crystal & space group & system & theory & remark & ionization energy [eV] & expt. \\
\hline
ordered Cs0.5Rb0.5CuO2 & Amm2 & (010) surface, thickness t = 5.1 Å & PBEsol & - & 3.0 & - \\
SiGe2N4 & P21/m & (010) surface, thickness t = 4.5 Å & PBEsol & - & 6.1 & - \\
Hf3S4Se2 & - & Zr substituting for Hf (next to 5 S and 1 Se) in a sheet, 1 in 9 & PBEsol & - & 5.8 & - \\
Li4NCl & R-3m & (11-20) surface, thickness t = 7.2 Å & revPBE & - & 3.1 & - \\
GeSiN2O & P21 & (001) surface, 4.8 Å film & PBE & - & 6.5 & - \\
w-boron nitride & P63mc & (11-20) surface, thickness t = 5.1 Å & LDA & - & 6.9 & - \\
Nb4SiTe4 & Pbam & 2D slab, 2L & HSE06 & doubtful: the step to a band edge, which was taken from another method's bands, may not hold here & 5.1 & - \\
Al2NP & P3m1 & (11-20) surface, thickness t = 6.9 Å & r2SCAN & - & 5.5 & - \\
tetragonal barium dioxide & - & (001) surface, thickness t = 16.9 Å & LAK & - & 4.7 & - \\
alpha-vanadia & - & (010) surface, thickness t = 11.7 Å & HSE06 & - & 7.6 & - \\
ordered Hf0.5Zr0.5O2 & Pmmn & (010) surface, thickness t = 3.6 Å & HSE06@PBE & - & 7.4 & - \\
ordered Hg0.4Zn0.6S0.8Se0.2 & R3m & (11-20) surface, thickness t = 7.9 Å & r2SCAN & - & 6.1 & - \\
Mg2AsCl & R3m & (11-20) surface, 8.7 Å film & RPBE & - & 5.2 & - \\
Sc2MgGeO6 & P21/c & (010) surface, thickness t = 10.6 Å & r2SCAN & - & 6.7 & - \\
AgP2 (silver diphosphide) & P21/c & (001) surface, thickness t = 7.2 Å & PBE & - & 5.0 & - \\
wurtzite mercury(II) telluride & - & (10-10) surface, thickness t = 12.0 Å & r2SCAN+D4 & - & 5.0 & HgTe (F-43m): ionisation energy = 5.5 eV (photoelectric threshold) \\
ordered In0.5Ga0.5N & P3m1 & (11-20) surface, thickness t = 6.7 Å & PBE+D4 & - & 5.5 & - \\
wurtzite cadmium(II) telluride & P63mc & (11-20) surface, thickness t = 11.5 Å & PBE+D3(BJ) & - & 5.3 & CdTe (phase not stated): ionisation energy = 5.78 eV (p-type, quoted as hole affinity) \\
WSSe & - & sheet & PBEsol & doubtful & 5.1 & - \\
alpha-zirconium nitride iodide & Pmmn & 2D slab, 2L & r2SCAN+D3(BJ) & - & 6.1 & - \\
zincblende zinc(II) sulfide & F-43m & (110) surface, thickness t = 9.5 Å & PBEsol & - & 6.0 & ionisation energy = 7.5 eV ((110) face, photoemission) \\
ordered GeTe0.5Se0.5 & R3m & (11-20) surface, thickness t = 6.1 Å & PBE & - & 4.9 & - \\
Ge2PBr & - & 2D slab, +2% in-plane biaxial strain & HSE06@PBE & - & 5.7 & - \\
Si2N2O & Cmc21 & (010) surface, 8.3 Å film & HSE06 & - & 7.5 & - \\